{"formula": "strontium orthostannate", "sg": "Fddd", "xc": "MACE-MPA-0 (machine-learned potential)", "bulk modulus B [GPa]": 70, "observed": "Sr2SnO4 (I4/mmm): bulk modulus = 122 GPa (powder, synchrotron XRD in a diamond anvil cell)"}
{"formula": "RaAg2SiSe4", "sg": "I222", "case": "(001) surface, 4.2 Å thick", "xc": "HLE16", "IP [eV]": 6.4}
{"formula": "Hg2Mg4SSe5", "sg": "Cm", "xc": "PET-OMAD-S (machine-learned potential)", "bulk modulus B [GPa]": 48}
{"formula": "Ba2NdCu2NbO8", "sg": "P4/mmm", "case": "K_Ba center, substitution level 1/4", "xc": "PBEsol", "a-axis lattice constant [Å]": 3.921, "c-axis length [Å]": 11.66, "average distance from the dopant site to its 12 nearest neighbors [Å]": 2.922, "relative variation of the volume per atom [%]": -1.666}
{"formula": "YScAg4", "sg": "P4/mmm", "xc": "PET-OMAD-S (machine-learned potential)", "remark": "without LO-TO splitting", "highest phonon wavenumber at q = 0 (without LO–TO splitting) [cm-1]": 224}
{"formula": "ordered Mg0.25Zn0.75Pt", "sg": "I4/mmm", "case": "Cd_Zn center (next to 4 Mg and 8 Pt), substitution level 1/15", "xc": "r²SCAN+SOC", "DOS within ~0.4 eV of EF [states/eV per atom]": 0.224}
{"formula": "CoPt3Cu2", "sg": "Pmm2", "case": "(110) surface, 4.3 Å thick", "xc": "r²SCAN", "net magnetic moment μ [μ_B/atom]": 0.5}
{"formula": "SrAuF4", "sg": "I4/mcm", "case": "Au_Sr^{0} center, relative to the pure elements, supercell of 24 atoms", "xc": "SevenNet-0 (machine-learned potential)", "E_form [eV]": 9.7}
{"formula": "YFe4As2", "sg": "P4_2/mnm", "case": "(100) surface, 10.7 Å thick", "xc": "HISS", "net magnetic moment μ [μ_B/atom]": 1.5}
{"formula": "FePt3Ni4", "sg": "Immm", "case": "(010) surface, 3.7 Å thick", "xc": "PBEsol+SOC", "work function [eV]": 5.3}
{"formula": "Au3Ag3Ga", "sg": "P6_3/m", "case": "Cd_Ga center, substitution level 1/4", "xc": "PET-OMat-S (machine-learned potential)", "substitutional energy [eV]": -0.1}
{"formula": "TaPt", "sg": "Cmcm", "case": "(110) surface, 5.4 Å thick", "xc": "r²SCAN", "surface energy per unit area [J m-2]": 2.1}